First-principles data

Task: estimate the PBE+D3(BJ) result for AuBiCl₄ (Cmmm, no. 65).
Answer: V/N 29 Å3/atom

Q: What does PBEsol give for ordered GaAs₀.₅Sb₀.₅ (P3m1, no. 156)?
A: The V/N is 26 Å3/atom.

Task: estimate the revPBE result for KBiS₂ (Cmmm, no. 65) (P2/m-type order, 67% pairs of dissimilar atoms).
Answer: V/N 28 Å3/atom
Experimentally, KBiS2 (R-3m) has a volume of 27.18 Å³/atom (293 K, diffraction).

Task: estimate the r2SCAN+D3(BJ) result for GaB5N5P (P3m1).
Answer: V/N 9 Å3/atom

Q: What does PET-OMat-S (machine-learned potential) give for Li₄AuCuSb₂ (R3m, no. 160) ((0001) in-plane biaxial strain of +1%)?
A: The V/N is 17 Å3/atom.

Task: estimate the PBEsol result for beta-Si₃N₄.
Answer: V/N 11 Å3/atom
Measurements on it find a volume of 10.39 Å³/atom (200 K, diffraction).

Q: What does r2SCAN give for Pb2SnHf3O9 (P-3m1) (remark: doubtful)?
A: The V/N is 14 Å3/atom.

Q: What does MACE-MPA-0 (machine-learned potential) give for PbSrHf₂O₆ (Fm3̄m, no. 225)?
A: The V/N is 14 Å3/atom.